DFT results

ScInAl₂N₄ (P2/m) was studied in OFR2, where its V/N equals 10.1 Å3/atom. Within PBEsol, MoGeO₂ (C2/m) (-3% biaxial strain in the (010) plane, other dimensions held) is found to have a lowest q = 0 optical phonon frequency ν_opt (minus sign if imaginary) of 63.47 cm⁻¹. Within PBEsol0+SOC, MgHg₂ZnS₄ (I4̄2m) is found to have a lowest q = 0 optical phonon frequency ν_opt (minus sign if imaginary) of 38.38 cm⁻¹. SrTa2Pt2 (I4/mmm) was studied in PBEsol, where its calculated band-gap energy equals 0.00 eV. Within HSE06, Mg₂ScAl₃O₈ (Cm) is found to have an electron effective mass m* of 1.20 m_0. SrSiN₂ (I4̄2d) was studied in DD-PBE0, where its calculated minimum vertical band gap equals 5.254 eV. In experiments on SrSiN2 (P21/c), the band gap is 4.2 eV (powder, diffuse reflectance). Within rev-vdW-DF2, Ti₃TeSe₅ (P31m) (remark: without LO-TO splitting) is found to have a highest Γ-point phonon frequency of 286 cm⁻¹. Within LDA, Ga₄NAs₂Sb (I4̄2m) (at 0.5 GPa) is found to have a calculated band-gap energy of 0.34 eV. Within r2SCAN, NbIrGe (P6̄m2) is found to have a basal-plane resistivity due to electron-phonon scattering at room temperature of 21.51 uOhm cm, a phonon-limited electrical resistivity ρ_c at room temperature of 32.89 uOhm cm, a λ_ep of 0.279 and an electron mean free path λ (300 K) of 10.51 nm. IrPt₂Fe (Pmmm) was studied in HSE06 (remark: not the ground state), where its DOS near E_F (about ±0.2 eV) equals 0.415 states/eV per atom, its spin polarization ratio near the Fermi energy equals -24.29 % and its largest atomic spin magnetic moment equals 3.650 μ_B. Within PET-OMAD-S (machine-learned potential), Be3CdZn3S7 (R3m) is found to have a G_VRH of 34.18 GPa, a Young's modulus (Voigt–Reuss–Hill average) of 89.57 GPa, an elastic constant C11 of 128.0 GPa, an elastic constant C12 of 51.15 GPa, an elastic constant C13 of 46.70 GPa and an elastic constant C33 of 166.6 GPa. GeHfO₄ (P2₁/c) was studied in HSE06, where its calculated band-gap energy equals 4.45 eV. Within PBEsol, CsMg₂Cd₂Bi₃ (P4mm) is found to have a V/N of 32.6 Å3/atom. CoNi3 (R-3m) (+2.4% biaxial strain in the (0001) plane, other dimensions held) was studied in HISS, where its DOS near E_F (about ±0.2 eV) equals 0.274 states/eV per atom, its spin polarization ratio near the Fermi energy equals -22.53 %, its largest atomic spin magnetic moment equals 2.003 μ_B, its E_strained − E_unstrained equals 10.78 meV atom⁻¹ and its average in-plane normal stress (+ tensile, − compressive) equals 5.445 GPa. In experiments on unstrained CoNi3 (alloy, Fm-3m), the ordered moment is 1.9 μB (for Co, neutron diffuse scattering). Within r2SCAN, HfTiFe₁₀ (C2/m) (remark: doubtful) is found to have a formation energy from the elements of -0.02 eV atom⁻¹. In₂Ga (C2/m) (on the lattice of In2Sn) was studied in PET-MAD-S 1.6 (machine-learned potential), where its lowest q = 0 optical phonon frequency ν_opt (minus sign if imaginary) equals 16.21 cm⁻¹.